Simulation summary

compound	space group	expt.	theory	cell volume per atom [A^3/atom]
barium metavanadate	#60	-	r2SCAN meta-GGA	15
CaNiN	P42/mmc	volume 14.98 Å³/atom (diffraction)	OFR2	14
Nb2Se3	#194	Nb2Se3 (P21/m): volume 20.02 Å³/atom (diffraction)	r²SCAN+rVV10	20
Ba16Ga6O	C2	-	r2SCAN meta-GGA	42
AcAg35	#187	-	r2SCAN meta-GGA	18
LiB6N4	P-3m1	-	r2SCAN meta-GGA	10
CeY2Nb3O12	C2/c	-	r²SCANh	13
cadmium orthosilicate	#227	-	HSE06 hybrid DFT	12
WMo2B2	#127	-	r2SCAN meta-GGA	11
Zn2BeS3	Cc	-	r²SCAN+rVV10	18
Pt4Ag3Au5	#189	-	DFT (PBEsol)	16
PbSnP2S6	#4	-	r2SCAN meta-GGA	24
SrThRh2	#59	-	r2SCAN meta-GGA	25
MoIrPd	P2/m	-	r2SCAN meta-GGA	15
orthorhombic calcium titanium oxide	-	volume 11.17 Å³/atom (diffraction)	r2SCAN meta-GGA	11
Zr3Au4Sn4	#215	-	r2SCAN meta-GGA	24
Ni2GaGe3	#224	-	r2SCAN meta-GGA	15
Li3AlGeSe5	#33	-	r2SCAN meta-GGA	24
CoRuSi2	#4	-	r2SCAN meta-GGA	12
HfTi2Fe6Si3	#71	-	r²SCAN+rVV10	12
ScPtSn	#216	ScPtSn (P-62c): volume 19.13 Å³/atom (diffraction)	r2SCAN meta-GGA	22
ordered SrSn0.5Si0.5As2	#15	-	r2SCAN meta-GGA	28
Ta2TeO8	#14	-	r2SCAN meta-GGA	12
PtTe4	#125	-	r²SCAN+D4	28
hcp elemental silver	#194	volume 17.81 Å³/atom (diffraction)	r2SCAN meta-GGA	17
TlIn4Al5F30	#2	-	r²SCAN+rVV10	12
PtSi2	#225	-	r2SCAN meta-GGA	16
Ag2CdSiTe3Se	#8	-	HSE06+D3	28
Ba2Ca3Si2N6	#2	-	r2SCAN meta-GGA	16
YHfPd6	#194	-	r2SCAN meta-GGA	16
CsCa8Ga9Ta2Si6TeO42	#1	-	r²SCANh	13
BeAl4GeN6	#4	-	HSEsol	10